Compound, Symmetry, System, Functional, Remark, Result, experiment
VFeN2, "P-4m2, no. 115", -, DFT (PBEsol), -, V/N 9.8 Å³ per atom, -
WVCN, "P2/m, no. 10", -, DFT-LDA, -, density of states N(E) averaged over approximately EF ± 0.2 eV 0.326 states/eV per atom, -
ordered Sn0.5Si0.5O2, "C2/m, no. 12", biaxially strained by -1% in the (100) plane, MACE-MPA-0 (machine-learned potential), -, energy relative to the unstrained structure 0.752 meV per atom; mean biaxial stress (tension positive) -0.590 GPa, -
ordered Cd0.25Mg0.75S0.5Se0.5, "P3m1, no. 156", at a pressure of 8 GPa, DFT (PBE), -, lattice constant a 4.006 angstrom; unit cell dimension c 13.02 angstrom; density 3.739 g/cm³; mean nearest-neighbour distance 2.429 angstrom, -
Ge2AlTaO6, "P4/mmm, no. 123", -, DFT (PBEsol), -, V/N 11.4 Å³ per atom, -
CsRb2FeO3, C2/m, -, r2SCAN meta-GGA, -, magnetic moment 0.00 μB per atom, -
gallium(II) sulfide (GaS), -, "isolated sheet, isotropic in-plane strain of +1.2%", PBE0, -, CBM depth below vacuum 3.57 eV, -
ZrSnSe4, -, "sheet, +2.4% biaxial strain in its plane", PET-OMat-S (machine-learned potential), without LO-TO splitting, maximum zone-center phonon frequency (no LO-TO splitting) 234 1/cm, -
Cd4Se3Te, P3m1, -3% uniaxial strain along [0001], HSE06 hybrid DFT, -, calculated band gap 1.10 eV, -
wurtzite MgO, P63mc, +1.6% uniaxial strain along [0001], r2SCAN meta-GGA, -, energy relative to the unstrained structure 0.631 meV per atom; applied uniaxial stress (σ > 0 for tension) 1.185 GPa, -
Si2P2O, "Cmc21, no. 36", biaxially strained by +1% in the (001) plane, DFT (PBE), -, V/N 19.4 Å³ per atom, -
LaNdCuO4, I4mm, -2.4% uniaxial strain along [110], MACE-MPA-0 (machine-learned potential), -, energy relative to the unstrained structure 6.202 meV per atom; applied uniaxial stress (σ > 0 for tension) -5.785 GPa, -
FeTaS4, "P-6m2, no. 187", biaxially strained by +3% in the (0001) plane, rev-vdW-DF2, -, V/N 18.5 Å³ per atom, -
ScCuTe2, "P3m1, no. 156", uniaxial strain ε = -1% along [11-20], PET-OMat-S+D3(BJ) (machine-learned potential), -, energy relative to the unstrained structure 0.490 meV per atom; applied uniaxial stress (σ > 0 for tension) -0.621 GPa, -
ordered CsCl0.25Br0.75, "Cmmm, no. 65", biaxially strained by -1% in the (001) plane, DFT (PBE), doubtful, mh* (harmonic average over directions) 1.655 m_0, -
SnPb3S4, "Cmmm, no. 65", at a pressure of 6 GPa, DFT (PBEsol), without LO-TO splitting, maximum zone-center phonon frequency (no LO-TO splitting) 267 1/cm, -
lithium chloride (LiCl), "P63/mmc, no. 194", -, r2SCAN meta-GGA, -, V/N 17.5 Å³ per atom, LiCl (Fm-3m): volume 17.00 Å³/atom (diffraction)
PtPdSi, "P42/mmc, no. 131", -, DFT (PBE), -, density of states N(E) averaged over approximately EF ± 0.4 eV 0.378 states/eV per atom; ΔE vs. F-43m order 4.193 meV per atom, -
ZrWSe2Te2, P3m1, -, PBE+D3(BJ), -, formation energy -0.56 eV/atom, -
stannite CuZn2InSe4, -, at a pressure of 1.5 GPa, PET-MAD-S 1.6+D3(BJ) (machine-learned potential), -, V/N 22.7 Å³ per atom, -
Hg2GeSe4, "I-4, no. 82", -, DFT (PBEsol), -, calculated smallest direct gap 0.317 eV, band gap 1.17 eV (low-temperature tetragonal)
WTi2V2C5, "R3m, no. 160", "(0001) in-plane biaxial strain of +2.4%, no out-of-plane cell relaxation", GFN1-xTB (tight binding), -, energy relative to the unstrained structure 21.15 meV per atom; mean biaxial stress (tension positive) 14.04 GPa, -
BiSbSe3, -, isolated sheet, HSE06@PBE, -, VBM depth below vacuum 5.67 eV, -
GaAl5P6, "Pmm2, no. 25", using the GaAl5As6 cell parameters, r2SCAN meta-GGA, -, ε(0) 10.7, -
rh-indium(III) oxide, -, biaxially strained by -2% in the (0001) plane, PET-OMat-S (machine-learned potential), -, energy relative to the unstrained structure 9.634 meV per atom; mean biaxial stress (tension positive) -5.865 GPa, -
NiHfO3, "R3c, no. 161", -, DFT (PBEsol), -, formation energy -2.42 eV/atom, -
AgLiTaNbO6, "R3, no. 146", -, mBJ, -, calculated band gap 2.12 eV, -
ordered Na0.5Li0.5MnS2, "Pmm2, no. 25", -, DFT (PBE), not the ground state; doubtful, spin polarization near the Fermi level 63.72 %, -
CdPb6Se2Te5, "R3m, no. 160", -, MACE-MPA-0 (machine-learned potential), -, formation energy -0.32 eV/atom, -
cubic lanthanum ferrite, "Pm-3m, no. 221", at a pressure of 4 GPa, LAK, doubtful, V/N 12.1 Å³ per atom, LaFeO3 (Pnma) at ambient pressure: volume 12.11 Å³/atom (diffraction)
GeSn2N4, "P21/m, no. 11", biaxially strained by +1% in the (001) plane, DFT (PBE), -, maximum distance from N to its first-shell neighbors 2.080 angstrom; ε⊥ (normal to the (001) plane) -0.992 %, -
CrAu7, "Fm-3m, no. 225", -, PET-OMat-S (machine-learned potential), -, V/N 17.6 Å³ per atom, -